Simulation summary

1. Hg1 S4 Zn3 in #156, -0.75% equibiaxial strain in (0001): PBE (remark: without LO-TO splitting) maximum zone-center phonon frequency (no LO-TO splitting) 324 cm-1
2. Ag2H in P-3m1: SevenNet-0 (machine-learned potential) (remark: without LO-TO splitting) maximum zone-center phonon frequency (no LO-TO splitting) 145 cm-1
3. cadmium sulfide in #186, at the lattice parameters of CdSe: Stillinger-Weber (force field) VRH shear modulus G 36.07 GPa, VRH-averaged elastic modulus E 85.23 GPa, C11 94.58 GPa, C12 21.65 GPa, C13 17.59 GPa, C33 98.62 GPa; vs experiment: unstrained CdS (P63mc): C13 = 47.3 GPa, C33 = 93.7 GPa (300 K); unstrained CdS (hexagonal, P63mc): shear modulus = 15 GPa (293 K, polycrystal average from single-crystal data), Young's modulus = 42 GPa (polycrystal, 293 K); unstrained CdS (wurtzite, P63mc): C11 = 84.31 GPa (single crystal, 300 K, adiabatic), C12 = 52.08 GPa (single crystal, 300 K, adiabatic)
4. Ba3TiO5 in I4/mcm: rigid-ion Morse (force field) average volume per atom 18.0 Å^3/atom
5. Hf1 O8 Si2 Zr1 in #119, uniaxial strain ε = +2.4% along [100]: PET-MAD-S 1.6 (machine-learned potential) elastic strain energy 6.783 meV per atom, uniaxial stress (tension positive) 8.034 GPa
6. Ge9 Sn1 in #44: PBE average volume per atom 25.0 Å^3/atom
7. InAlPSb in Pmm2: GW (G₀W₀@PBEsol) calculated band-gap energy 0.59 eV
8. Hg1 Mg1 Se1 Te1 in #156: r²SCAN average volume per atom 31.4 Å^3/atom
9. silver: GFN1-xTB (tight binding) average volume per atom 18.9 Å^3/atom; vs experiment: volume = 17.06 Å³/atom (diffraction)
10. Hf1 S4 Zr1 in #10: PBE0@PBE calculated Eg (direct) 2.507 eV
11. Br6 Rb2 Sn1 Sr1 in #14: SevenNet-0 (machine-learned potential) VRH shear modulus G 6.03 GPa, VRH-averaged elastic modulus E 15.96 GPa
12. P4 Sc1 Y3 in #221: PBEsol (remark: without LO-TO splitting) maximum zone-center phonon frequency (no LO-TO splitting) 309 cm-1
13. C1 Ge1 Si2 in #156, +1.5% equibiaxial strain in (0001): GFN1-xTB (tight binding) density of states N(E) averaged over approximately EF ± 0.4 eV 0.056 states/eV per atom, elastic strain energy 4.785 meV per atom, avg. in-plane stress (+ = tension) 3.108 GPa
14. Mo1 Se8 Ti1 W2 in #25, under 1.5 GPa: LDA calculated band-gap energy 0.00 eV
15. BST50 in #160, -1.6% equibiaxial strain in (0001): PBE a-axis lattice constant 5.574 Å, unit-cell edge length c 14.05 Å, ρ 5.491 g/cc, ⟨dNN⟩ 2.057 Å, shortest Ti nearest-neighbour distance 1.886 Å, longest Ti–X distance (X = first-shell neighbor) 1.888 Å
16. Co4 Nb1 Ta1 in #164: PBE total magnetic moment per atom 0.32 Bohr magnetons per atom